We ran DFT (r2SCAN) on Li6O2ClBr (P4/mmm) (-2% biaxial strain in the (001) plane) (remark: without LO-TO splitting) and found that its highest Γ-point phonon frequency is 577 cm-1.
We ran DFT (PBEsol) on a freestanding sheet of WMoTe4 and found that its E_vac − E_VBM is 4.84 eV.
We ran r²SCAN+rVV10 on tetragonal PbZrO3 (No. 99) and found that its relative energy E_rel (reference: I4/m structure) is -64.05 meV/atom.
We ran DFT (PBE) on ZrSiO4 (P321) and found that its harmonic mean of the directional hole effective masses is 1.581 m_0.
When Ni2GeSi (Cm) is calculated with DFT (PBEsol), the density of states N(E) averaged over approximately EF ± 0.4 eV is 0.280 states/eV per atom.
We ran PET-OMat-S (machine-learned potential) on rhombohedral Ni4GeSi3 (No. 146) (+1% biaxial strain in the (0001) plane) and found that its atomic volume is 12.0 Å3/atom.
When a freestanding sheet of W2SSe3 is calculated with DFT (PBEsol), the calculated VBM–CBM gap is 0.00 eV.
When trigonal LaLuO3 (No. 156) is calculated with MACE-MPA-0+D3(BJ) (machine-learned potential), the lowest ω_opt(Γ) (< 0 if imaginary) is 42.99 cm-1.
We ran DFT (PBE) on tetragonal TiSiO4 (No. 109) (on the lattice of GeSiO4) and found that its harmonic mean of the directional hole effective masses is 1.609 m_0.
When cubic SbAl3N4 (No. 215) is calculated with DFT-LDA, the atomic volume is 12.0 Å3/atom.
When tetragonal HfSn3O8 (No. 115) is calculated with DFT (r2SCAN) (remark: doubtful: it includes the strain energy of another functional's geometry), the formation enthalpy is -2.30 eV per atom.
When tetragonal BaFe2S4 (No. 87) (-1.5% uniaxial strain along [001], other dimensions held) is calculated with AM05, the strain energy per atom is 2.602 meV/atom and the uniaxial stress σ (positive in tension) is -2.878 GPa.
We ran DFT (r2SCAN) on beta-tin Ge and found that its atomic volume is 18.6 Å3/atom. When Ge (Fd-3m) is measured, the volume is 22.63 Å³/atom (diffraction).
We ran DFT (PBE) on LuMn6Pb6 (P6/mmm) and found that its formation enthalpy is 0.25 eV per atom.
We ran DFT (r2SCAN) on cubic KCaWNbO6 (No. 216) and found that its unit-cell parameter a is 7.936 Å, its D_calc is 6.005 g/cc, its mean nearest-neighbor separation is 2.135 Å, its minimum distance from W to its nearest neighbors is 1.961 Å and its maximum first-shell bond length around tungsten is 1.961 Å.
We ran SevenNet-l3i5 (machine-learned potential) on Co3Ni2Si10 (Immm) (-3% biaxial strain in the (001) plane) and found that its strain energy per atom is 17.03 meV/atom and its mean in-plane normal stress in the tension-positive convention is -7.448 GPa.
We ran PET-OMat-S (machine-learned potential) on tetragonal RuNi (No. 123) (+3% uniaxial strain along [100]) and found that its lowest ω_opt(Γ) (< 0 if imaginary) is 178.8 cm-1.
We ran HSE06@PBE on monoclinic GeSi5N8 (No. 6) (+0.8% uniaxial strain along [100]) and found that its calculated smallest direct gap is 5.602 eV.
We ran DFT (r2SCAN) on tetragonal LaPbAlTiO6 (No. 129) and found that its harmonic mean of the directional hole effective masses is 0.978 m_0 and its energy relative to the F-43m ordering is 8.971 meV/atom.
We ran DFT (PBEsol) on rhombohedral V2O3 (-3% biaxial strain in the (10-10) plane) and found that its net spin moment is 0.42 μB/atom.
We ran rVV10 on a freestanding sheet of Fe2AsI (remark: doubtful) and found that its workfunction is 5.25 eV.
We ran DFT (PBE) on orthorhombic NbW2IrO8 (No. 65) (+1.12% shear strain between [100] and [010]) and found that its mean nearest-neighbor separation is 1.989 Å, its minimum distance from Nb to its nearest neighbors is 2.044 Å and its maximum first-shell bond length around niobium is 2.052 Å.
We ran DFT (PBEsol) on cubic ZnTe (No. 216) and found that its atomic volume is 27.9 Å3/atom. Experimentally, ZnTe (F-43m) has a volume of 28.22 Å³/atom (diffraction).
We ran DFT (PBEsol) on SnSi3O8 (C2/m) and found that its avg. NN distance at the Sn site (6 neighbors) is 2.014 Å.
When hexagonal NaLiS2 (No. 194) (+1.5% biaxial strain in the (0001) plane) is calculated with WC, the harmonic mean of the directional hole effective masses is 0.756 m_0, the strain energy per atom is 1.932 meV/atom and the mean in-plane normal stress in the tension-positive convention is 1.024 GPa.
When Li2Cu2NCl (Immm) is calculated with DFT (PBEsol), the atomic volume is 15.8 Å3/atom.
When monoclinic ZrGe3Si2N8 (No. 5) (-3% biaxial strain in the (001) plane) is calculated with DFT (PBEsol), the calculated VBM–CBM gap is 1.62 eV.
We ran DFT (r2SCAN) on Y3Pt4 (R-3) and found that its D_calc is 12.12 g/cc, its mean nearest-neighbor separation is 2.845 Å, its unit-cell parameter a is 13.20 Å, its unit cell dimension c is 5.706 Å and its first-shell ⟨d⟩ at the Pt site is 3.064 Å.
We ran SevenNet-0 (machine-learned potential) on trigonal Fe3Co2Mn (No. 164) and found that its B0 is 84 GPa.
We ran DFT (PBE) on Co2GeSi (P21) (-1% uniaxial strain along [010]) and found that its maximum first-shell bond length around silicon is 2.850 Å and its average transverse strain is 0.312 %.
We ran DFT (PBE) on cubic WMn2Al (No. 225) and found that its density of states N(E) averaged over approximately EF ± 0.2 eV is 0.741 states/eV per atom, its ⟨vF⟩ is 2.314 10⁵ m/s, its spin polarisation near the Fermi level is -77.09 % and its largest single-site spin moment (m_max) is 0.613 μ_B.
We ran PET-MAD-S 1.6 (machine-learned potential) on rhombohedral Cd4Be3SeTe6 (No. 160) and found that its B0 is 45 GPa.